Q: What does r2SCAN+rVV10 give for Hf2NbSe3Te3 (P3m1)?
A: The unit-cell parameter a is 3.756 angstrom, the unit-cell parameter c is 19.65 angstrom, the density is 7.398 g/cm³, the average distance from each atom to its closest neighbor is 2.739 angstrom, the min. Se–1NN distance is 2.635 angstrom and the d_max from Se to its first coordination shell is 2.669 angstrom.

Q: What does r2SCAN+D3(BJ) give for intermetallic YZnSn (P6_3/mmc) (+0.5% biaxial strain in the (0001) plane)?
A: The volume per atom is 22.2 Å^3/atom.

Q: What does r2SCAN meta-GGA give for Sc4Sb2PSe (P4/mmm) (on the lattice of Sc4As2PSe)?
A: The average distance from each atom to its closest neighbor is 2.713 angstrom and the average nearest-neighbor distance at the 6-coordinate Sb site is 2.713 angstrom.

Q: What does r2SCAN meta-GGA give for half-Heusler LiInSn?
A: The Voigt-Reuss-Hill Poisson ratio ν_VRH is 0.223, the longitudinal sound speed in the polycrystalline material is 3.827 km/s, the vt (polycrystal) is 2.285 km/s and the Debye temperature from elastic constants is 256.6 K.

Task: estimate the SevenNet-l3i5 (machine-learned potential) result for intermetallic PdNiSn4 (P4/mmm) (+2.25% uniaxial strain along [001]).
Answer: volume per atom 22.3 Å^3/atom

Q: What does DFT (PBEsol) give for Ba3Ti2O7 (barium titanium oxide) (Imm2)?
A: The theoretical lowest direct band-gap energy E_dir is 2.137 eV.

Q: What does DFT (PBEsol) give for Sn3SSeTe (Cm) (on the lattice of Ge3SSeTe)?
A: The average distance from each atom to its closest neighbor is 2.786 angstrom and the average nearest-neighbor distance at the 6-coordinate Sn site is 2.828 angstrom.

Task: estimate the DFT (PBEsol) result for Ga2AlP3 (Cm) (+1% biaxial strain in the (010) plane).
Answer: direction-averaged hole mass mh (harmonic mean) 0.298 m_0, energy relative to the unstrained structure 2.137 meV/atom and mean in-plane stress σ∥ (positive = tensile) 1.785 GPa

Q: What does r2SCAN meta-GGA give for Hf5Ga2N3 (hafnium gallium nitride) (R-3m)?
A: The formation energy from the elements is -1.41 eV per atom.

Task: estimate the SevenNet-0 (machine-learned potential) result for intermetallic SrAu3Sn (P4/nmm).
Answer: volume per atom 24.9 Å^3/atom

Task: estimate the MN12-SX result for P (R-3m).
Answer: direction-averaged hole mass mh (harmonic mean) 1.513 m_0
Experiment gives P (black, Cmce) a hole mass of 0.17 m_e (principal component 1).

Task: estimate the OFR2 result for L12 PuPd3 (remark: not the ground state; doubtful: the cell isn't fully relaxed).
Answer: DOS near EF (about ±0.4 eV) 3.124 states/eV per atom and maximum local spin moment 0.034 Bohr magnetons
Experimentally, PuPd3 (Pm-3m) has an ordered moment of 0.8 μB (for Pu, below 24 K, by neutron diffraction).

Q: What does PET-MAD-S 1.6 (machine-learned potential) give for Ba2GaSb2 (barium gallium antimonide) (Cmc2_1)?
A: The lowest optical phonon frequency at Γ (imaginary shown as negative) is 17.01 cm⁻¹.

Task: estimate the DFT (PBEsol) result for intermetallic LaNi2Ga (P6_3/mmc).
Answer: formation energy from the elements -0.51 eV per atom

Task: estimate the HSE06 hybrid DFT result for intermetallic Ta4Pt5Pd (P4/mmm) (+1.5% uniaxial strain along [100]) (remark: doubtful).
Answer: energy relative to the unstrained structure 4.314 meV/atom

Q: What does r2SCAN+D4 give for Sb4TeSe3I4 (P3m1)?
A: The electron band mass is 2.82 m_0.

Task: estimate the DFT (PBEsol) result for Mn3NP (Cmcm) (spins ferromagnetic).
Answer: DOS near EF (about ±0.4 eV) 0.705 states/eV per atom, spin polarization near EF -30.79 % and maximum local spin moment 1.886 Bohr magnetons

Task: estimate the r2SCAN+D3(BJ) result for HfZr2S3Se3 (R3).
Answer: unit-cell parameter a 6.429 angstrom, unit-cell parameter c 18.07 angstrom, density 5.347 g/cm³ and average distance from each atom to its closest neighbor 2.583 angstrom

Task: estimate the DFT-LDA result for ReB3 (rhenium boride) (R-3m).
Answer: volume per atom 8.8 Å^3/atom

Q: What does PBE0 give for SrZrTeO6 (P312)?
A: The volume per atom is 14.9 Å^3/atom.

Task: estimate the rVV10 result for Nb4WSe10 (niobium tungsten selenide) (R3m).
Answer: volume per atom 22.5 Å^3/atom

Q: What does optB88-vdW give for CoPt3 (Pm-3m)?
A: The Debye temperature from elastic constants is 288.6 K.

Q: What does BLYP+D3(BJ) give for CdSiO3 (R-3c)?
A: The formation energy from the elements is -2.06 eV per atom.
In experiments on CdSiO3 (phase not stated), the formation enthalpy is -284.5 kcal/mol, or -2.467 eV/atom (298 K).

Q: What does r2SCAN meta-GGA give for Mg2CuAlS4 (magnesium copper aluminum sulfide) (I-42m)?
A: The formation energy from the elements is -1.31 eV per atom.

Q: What does MS-B86bl give for ZrTi2N (zirconium titanium nitride) (Cmmm)?
A: The formation energy from the elements is -0.97 eV per atom.

Task: estimate the DFT-LDA result for Sc2InS (scandium indium sulfide) (P6_3/mmc).
Answer: volume per atom 19.7 Å^3/atom

Q: What does r2SCAN meta-GGA give for NaAlAs (sodium aluminum arsenide) (C2/m)?
A: The formation energy from the elements is -0.55 eV per atom.

Task: estimate the PET-OMat-S (machine-learned potential) result for VNi3Se4 (vanadium nickel selenide) (Imm2).
Answer: volume per atom 19.6 Å^3/atom

Q: What does HSE06 hybrid DFT give for hexagonal C40 TiSi2 (+0.5% uniaxial strain along [1-100])?
A: The DOS near EF (about ±0.2 eV) is 0.307 states/eV per atom, the energy relative to the unstrained structure is 0.343 meV/atom and the uniaxial stress (tension positive) is 1.615 GPa.

Q: What does r2SCAN meta-GGA give for YAgTe2 (C2/m)?
A: The average nearest-neighbor distance at the 5-coordinate Te site is 2.994 angstrom.

Task: estimate the rev-vdW-DF2 result for intermetallic V3In (P4/mmm).
Answer: bulk modulus 143 GPa

Task: estimate the DFT (PBEsol) result for HgAsSb (P3m1).
Answer: bulk modulus 43 GPa